Simulation summary

rhombohedral NaNbO₃ (space group R3c, rhombohedral) (uniaxial strain ∥ [0001]: +1.5%) was studied in DFT-PBE, where its strain energy equals 1.144 meV per atom and its uniaxial normal stress (compression negative) equals 2.193 GPa.
Within DFT-PBEsol, LaGaO3 (space group Pm-3m) (at 6 GPa) (remark: without LO-TO splitting) is found to have a maximum zone-center phonon frequency (no LO-TO splitting) of 696 cm⁻¹.
intermetallic IrCo₂Pt (space group C2/m, monoclinic) was studied in PET-OMat-S (machine-learned potential), where its atomic volume equals 13.3 Å³ per atom.
Bi₂Te₃ (bismuth telluride) (space group R3̄m, rhombohedral) (-0.8% (0001) biaxial strain) was studied in HSE06@PBE, where its calculated E_gap equals 0.57 eV. In the lab, unstrained Bi2Te3 (tellurobismuthite, R-3m) shows a band gap of 0.15 eV.
SrCaH₄ (strontium calcium hydride) (space group Pmn2₁, orthorhombic) was studied in PET-OMat-S (machine-learned potential), where its shear modulus (VRH average) equals 29.95 GPa, its aggregate Young's modulus Y (VRH) equals 72.14 GPa, its isotropic Poisson ratio (VRH) equals 0.204, its longitudinal acoustic velocity (polycrystalline average) equals 5.446 km/s, its aggregate shear-wave velocity V_S equals 3.320 km/s and its Debye temperature from elastic wave velocities equals 459.4 K.
RuCoNi₂Si₈ (ruthenium cobalt nickel silicide) (space group Cmmm, orthorhombic) (4 GPa) was studied in DFT-PBE, where its DOS near E_F (about ±0.4 eV) equals 0.271 states/eV per atom.
Bi₂MnFeO₆ (bismuth manganese iron oxide) (space group R3, rhombohedral) was studied in DFT-PBEsol, where its atomic volume equals 11.7 Å³ per atom.
Within PET-OMAD-S (machine-learned potential), CuRh₂Se₄ (copper rhodium selenide) (space group Fd3̄m, cubic) (10 GPa) is found to have an atomic volume of 17.5 Å³ per atom.
In3Al2BN6 (space group Cm) was studied in optB88-vdW, where its directionally averaged hole effective mass (harmonic mean) equals 0.575 m_e.
Within HSE06@PBE, BaSeO4 (space group F-43m) (at 7.5 GPa) is found to have a calculated E_gap of 5.41 eV.
intermetallic La₂Ag₃Ni₃Al₄ (space group Amm2, orthorhombic) was studied in MACE-MPA-0 (machine-learned potential), where its lowest optical-branch frequency at the BZ center (negative for an imaginary mode) equals 58.97 cm⁻¹.
Within PET-OMAD-S+D3(BJ) (machine-learned potential), TaAs₂ (tantalum arsenide) (space group C2/m, monoclinic) (remark: without LO-TO splitting) is found to have a maximum zone-center phonon frequency (no LO-TO splitting) of 285 cm⁻¹. As measured, it has a highest zone-centre phonon of 286.3 cm⁻¹ (monoclinic, single crystal, 10 K, polarized Raman scattering).